Q: What does PW91 give for a (010)-oriented monoclinic Al2 As5 Ga1 In2 surface (space group Cm) (8.3 Å film)?
A: The VBM depth below vacuum is 5.10 eV.

Q: What does PET-OMat-S (machine-learned potential) give for a neutral aluminum-on-indium antisite in monoclinic Al2 Ga1 In2 P5 (space group Cm) (30-atom cell, from the pure elements)?
A: The energy of formation is -0.75 eV.

Q: What does DFT-PBE give for hexagonal Mo1 P1 (space group P63/mmc)?
A: The volume per atom is 14.5 Å³/atom.
Experiment gives Mo1 P1 (P-6m2) a volume of 14.35 Å³/atom (diffraction).

Q: What does PBEsol+D3(BJ) give for a (0001)-oriented rh-In2O3 surface (7.3 Å film) (remark: doubtful: it includes the strain energy of another functional's geometry)?
A: The surface energy σ is 1.44 J m⁻².

Task: estimate the DFT-PBEsol result for a neutral hafnium-on-titanium antisite (site 1 of 2) in orthorhombic Hf1 N4 Ti3 (space group Cmmm) (32-atom cell).
Answer: mean outward NN displacement Δr around the defect 0.033 Å and maximum host-atom displacement 0.039 Å

Task: estimate the DFT-PBEsol result for a neutral Y vacancy (site 2 of 2) in Sc2Y2AlN5 (space group R3m) (30-atom cell) (remark: doubtful: the moment doesn't fit the electron count, so bands are partly filled on this k-mesh).
Answer: theoretical maximum bandgap in the neighbourhood of the Fermi energy 0.574 eV and theoretical gap between the highest occupied and lowest unoccupied levels 0.000 eV

Task: estimate the PBE+D3(BJ) result for an atomically thin sheet of monoclinic Se4 Ta1 W1 (space group C2/m) (2 layers).
Answer: average nearest-neighbor distance 2.554 Å, thickness d from the bottommost to the topmost atom 9.748 Å and average layer spacing d_avg 6.335 Å

Q: What does AM05 give for a neutral niobium-on-aluminum antisite in tetragonal Al1 Nb1 O4 (space group I-4m2) (30-atom cell, from the pure elements) (remark: doubtful: it includes the strain energy of another functional's geometry)?
A: The energy of formation is 1.18 eV.

Q: What does DFT (LDA) give for a (110)-oriented rock salt ScP surface (9.3 Å film)?
A: The electron work function is 4.56 eV.

Task: estimate the DFT-PBE result for the neutral aluminum vacancy (next to 4 As) in trigonal Al4 As2 P1 Sb1 (space group P3m1) (32-atom cell) (remark: doubtful: the moment doesn't fit the electron count, so bands are partly filled on this k-mesh).
Answer: theoretical maximum bandgap in the neighbourhood of the Fermi energy 0.495 eV and theoretical gap between the highest occupied and lowest unoccupied levels 0.000 eV

Q: What does r2SCAN+D4 give for the neutral hydrogen interstitial in tetragonal Br1 Li1 (space group I4/mmm) (under +2% of biaxial strain in the (001) plane, 32-atom cell)?
A: The total spin moment per cell is 1 μB and the max. atomic spin moment m_s is 0.328 μB.

Q: What does PET-MAD-S 1.6 (machine-learned potential) give for SiO2 (space group Pna21)?
A: The volume per atom is 14.6 Å³/atom.
Experiment gives SiO2 (P3121) a volume of 12.62 Å³/atom (diffraction).

Task: estimate the DFT-PBEsol result for vanadium incorporated on the titanium sublattice in orthorhombic Ba2 O6 Ti1 Zr1 (space group Pmm2) (1 in 4).
Answer: total spin moment per cell 1 μB and max. atomic spin moment m_s 0.659 μB

Task: estimate the PBE+D3(BJ) result for bismuth incorporated on the sulfur sublattice in monoclinic Hg3 S2 Se1 (space group C2) (1 in 8).
Answer: unit-cell parameter a 7.447 Å and avg. dopant–NN distance (2 neighbors) 2.758 Å

Q: What does DFT-r2SCAN give for SrPbZrTiO6 (space group I-4)?
A: The volume per atom is 13.0 Å³/atom.

Q: What does rev-vdW-DF2 give for an atomically thin sheet of monoclinic Hf1 S1 Se1 (space group C2/m) (1 layer)?
A: The electron effective mass m* is 0.34 m_0.

Q: What does PET-OMat-S+D3(BJ) (machine-learned potential) give for monoclinic Cl2 Hf1 N2 Zr1 (space group C2/m)?
A: The bulk modulus B_0 is 55 GPa.

Task: estimate the SevenNet-l3i5+D3(BJ) (machine-learned potential) result for a (010)-oriented orthorhombic Mg1 O2 Zn1 surface (space group Cmmm) (7.8 Å film).
Answer: surface energy σ 3.18 J m⁻²

Q: What does optB88-vdW give for a neutral tellurium-on-titanium antisite in trigonal Mo1 Se2 Te2 Ti1 (space group P3m1) (24-atom cell)?
A: The DOS within ~0.4 eV of E_F is 0.323 states/eV per atom.

Task: estimate the PBE+D3 result for InGaSeTe (space group R3m).
Answer: theoretical maximum bandgap in the neighbourhood of the Fermi energy 0.527 eV and theoretical gap between the highest occupied and lowest unoccupied levels 0.527 eV

Task: estimate the PBE0@PBE result for tetragonal Ge1 Mg2 P4 Si1 (space group I-4).
Answer: theoretical E_g 2.72 eV

Task: estimate the DFT-PBE result for a (0001)-oriented A-type Sc2O3 surface (16.6 Å film).
Answer: electron affinity (EA) 3.26 eV

Q: What does RPBE give for the (110) surface of AlSb (space group F-43m) (13.1 Å film)?
A: The theoretical direct gap E_g,dir is 1.340 eV.
When bulk AlSb (zincblende, F-43m) is measured, the smallest direct gap is 2.3 eV (0 K, at zone centre).

Q: What does DFT-PBE give for tetragonal Ca1 F4 Mg1 (space group P4/mmm)?
A: The ⟨ε_∞⟩ is 2.208, the direction-averaged n(0) is 1.486 and the extraordinary minus ordinary refractive index is 0.007.

Task: estimate the SevenNet-l3i5 (machine-learned potential) result for tetragonal Cu1 Mn1 Zn2 (space group P4/mmm).
Answer: bulk modulus B_0 106 GPa

Q: What does DFT-PBEsol give for a (0001)-oriented hexagonal Pt2 Si3 surface (space group P63/mmc) (18.0 Å film)?
A: The average nearest-neighbor distance is 2.436 Å, the geometric slab thickness excluding atomic radii is 15.95 Å and the minimum distance between any two atoms is 2.345 Å.

Q: What does HSE06@PBE give for an atomically thin sheet of hexagonal Mo1 S1 Te1 (space group P63mc) (1 layer) (remark: doubtful)?
A: The VBM depth below vacuum is 4.64 eV.

Q: What does DFT-PBEsol give for Sb substituting for Ge in rutile GeO2 (space group P42/mnm) (1 in 8) (remark: doubtful)?
A: The avg. dopant–NN distance (6 neighbors) is 2.026 Å.

Q: What does PET-OMat-S (machine-learned potential) give for Pt4NiPd3Si8 (space group Pm)?
A: The enthalpy of formation is -0.59 eV per atom.

Q: What does DFT-PBE give for tetragonal Br2 Cs1 I2 K1 Rb2 (space group I-4m2)?
A: The maximum zone-centre vibrational frequency of the computational cell is 110.1 1/cm and the energy relative to the composition-weighted average of CsRb3I2Br2 and CsK3I2Br2 in their I4/mmm forms is 2.719 meV atom⁻¹.

Q: What does DFT-PBEsol give for K4HgPAs (space group Cm)?
A: The volume per atom is 36.1 Å³/atom.

Q: What does revPBE give for monoclinic Mo1 Si6 W2 (space group C2/m) (remark: doubtful: it includes the strain energy of another functional's geometry)?
A: The enthalpy of formation is -0.36 eV per atom.